Simulation summary

## Ni2Pd2GeSi (P4mm)
PBEsol results
remark: without LO-TO splitting
top optical phonon: 416 cm⁻¹

## Mo3Nb (Immm)
PET-MAD-S 1.6 (machine-learned potential) results
remark: without LO-TO splitting
top optical phonon: 224 cm⁻¹

## DyNaS2 (R-3m), -2% biaxial strain in the (11-20) plane
PBEsol results
remark: without LO-TO splitting
top optical phonon: 272 cm⁻¹

## ordered Mg0.25Zn0.75Se (Pm), on the lattice of MgZn3S4
PBEsol results
remark: without LO-TO splitting
top optical phonon: 374 cm⁻¹

## MnNb4 (I4/m)
PBEsol results
remark: without LO-TO splitting
top optical phonon: 258 cm⁻¹

## GaHf2N (P63/mmc)
PBEsol results
remark: without LO-TO splitting
top optical phonon: 549 cm⁻¹

## lutetium orthoniobate (LuNbO4) (P2/c)
r²SCAN results
remark: without LO-TO splitting
top optical phonon: 807 cm⁻¹

## AgRbSiF6 (P312)
PBEsol results
remark: without LO-TO splitting
top optical phonon: 686 cm⁻¹

## Zn3BeSe4 (I-42m)
PBEsol results
remark: without LO-TO splitting
top optical phonon: 482 cm⁻¹

## scheelite-type lutetium orthoarsenate
r2SCAN+D3(BJ)-ATM results
remark: without LO-TO splitting
top optical phonon: 828 cm⁻¹
observed: LuAsO4 (I41/amd): highest zone-centre phonon 905 cm⁻¹ (polarised Raman)

## alpha-quartz GeO2 (P3121), +0.8% uniaxial strain along [1-100]
r²SCAN results
remark: without LO-TO splitting
top optical phonon: 945 cm⁻¹
observed: unstrained GeO2 (P3121): highest zone-centre phonon 960 cm⁻¹ (Raman)

## C15 Co2Yb, +3% biaxial strain in the (001) plane
r²SCAN results
remark: without LO-TO splitting
top optical phonon: 256 cm⁻¹

## TaTlBa2O6 (Fm-3m), -1.6% uniaxial strain along [001]
r²SCAN results
remark: without LO-TO splitting
top optical phonon: 816 cm⁻¹

## CuY2La (P4mm)
BEEF-vdW results
remark: without LO-TO splitting
top optical phonon: 133 cm⁻¹

## AlPtO4 (Cmmm)
SevenNet-l3i5 (machine-learned potential) results
remark: without LO-TO splitting
top optical phonon: 714 cm⁻¹

## CuAg2AsTe4 (I-4), -1% biaxial strain in the (110) plane
PBEsol results
remark: without LO-TO splitting
top optical phonon: 194 cm⁻¹

## AgPd2V (P4/mmm)
LDA results
remark: without LO-TO splitting
top optical phonon: 284 cm⁻¹

## rhombohedral divanadium trioxide
r²SCAN results
remark: doubtful; without LO-TO splitting
top optical phonon: 570 cm⁻¹

## SnIn3 (Pm-3m)
PBEsol results
remark: without LO-TO splitting
top optical phonon: 107 cm⁻¹

## In6Zn3Hf2La (C2/m)
MACE-MPA-0 (machine-learned potential) results
remark: without LO-TO splitting
top optical phonon: 190 cm⁻¹

## InPdCoSc (F-43m)
PBEsol results
remark: without LO-TO splitting
top optical phonon: 234 cm⁻¹

## Nb2Cu4TlKS8 (Pm)
PBEsol results
remark: without LO-TO splitting
top optical phonon: 445 cm⁻¹

## ordered Sc0.75In0.25N (C2/m)
PBEsol results
remark: without LO-TO splitting
top optical phonon: 612 cm⁻¹

## Ca2FeAgO6 (R-3), on the lattice of Sr2FeAgO6
PBEsol results
remark: without LO-TO splitting
top optical phonon: 557 cm⁻¹

## AgPdCaSi2 (I-4m2)
PET-OMAD-S (machine-learned potential) results
remark: without LO-TO splitting
top optical phonon: 417 cm⁻¹

## SnTaZr2 (Cmcm)
MACE-MPA-0 (machine-learned potential) results
remark: without LO-TO splitting
top optical phonon: 198 cm⁻¹

## Ca2NI (P63/mmc), +1% biaxial strain in the (10-10) plane
r2SCAN+D3(BJ)-ATM results
remark: without LO-TO splitting
top optical phonon: 471 cm⁻¹

## Mg2Ga3 (R-3m)
PBEsol results
remark: without LO-TO splitting
top optical phonon: 266 cm⁻¹

## ordered ZnS0.6Se0.4 (R-3m)
PET-MAD-S 1.6 (machine-learned potential) results
remark: without LO-TO splitting
top optical phonon: 292 cm⁻¹

## indium(II) selenide (InSe) (C2/m), -0.75% biaxial strain in the (100) plane
r2SCAN+D3(BJ) results
remark: doubtful: it relaxed to a cell whose proportions differ from the given one's by over 8%; without LO-TO splitting
top optical phonon: 222 cm⁻¹
observed: unstrained InSe (gamma (layered), R3m): highest zone-centre phonon 227 cm⁻¹ (Raman)

## MoHfGe4 (C2/m)
PBEsol results
remark: without LO-TO splitting
top optical phonon: 229 cm⁻¹

## Ca2Zn2AsS2Cl (Imm2)
r²SCAN results
remark: without LO-TO splitting
top optical phonon: 426 cm⁻¹